Crystal	Symmetry	Functional	Result	expt.
Ru3La6I2	P-3m1	r²SCAN+rVV10	total magnetic moment per atom 0.00 μB per atom	-
MgSiF6	Fm-3m	r²SCAN0	average volume per atom 12.0 Å³/atom	-
AlLiSi2N4	P1	PBE	average volume per atom 9.9 Å³/atom	-
Mn2CaO4	Fddd	r²SCAN+U	average volume per atom 11.8 Å³/atom	Mn2CaO4 (Pbcm): volume = 10.64 Å³/atom (2 K, diffraction)